DFT results

Formula & Symmetry & Case & Theory & Remark & Highest Γ-point phonon frequency [cm-1] & lab value \\
\hline
NbN & Fm-3m & - & SevenNet-l3i5 (machine-learned potential) & without LO-TO splitting & 372 & - \\
NaCl-type LuTe & - & - & DFT (PBEsol) & without LO-TO splitting & 152 & - \\
Li2HgPb & P63/mmc & - & PET-OMat-S (machine-learned potential) & without LO-TO splitting & 312 & - \\
Al2ScTaO7 & Cmmm & - & MACE-MPA-0 (machine-learned potential) & without LO-TO splitting & 934 & - \\
YbO & Fm-3m & - & DFT (PBE) & doubtful; without LO-TO splitting & 240 & - \\
ordered Si0.5Ge2.5N4 & Pm & - & PET-OMat-S (machine-learned potential) & without LO-TO splitting & 909 & - \\
NiWO4 & P2/c & +1% uniaxial strain along [100] & r2SCAN meta-GGA & not the ground state; without LO-TO splitting & 873 & unstrained NiWO4 (monoclinic wolframite, P2/c): highest zone-centre phonon = 892 cm⁻¹ (single crystal, 300 K, polarized Raman scattering) \\
Pb2TiSnO6 & Pmm2 & - & DFT (PBEsol) & without LO-TO splitting & 719 & - \\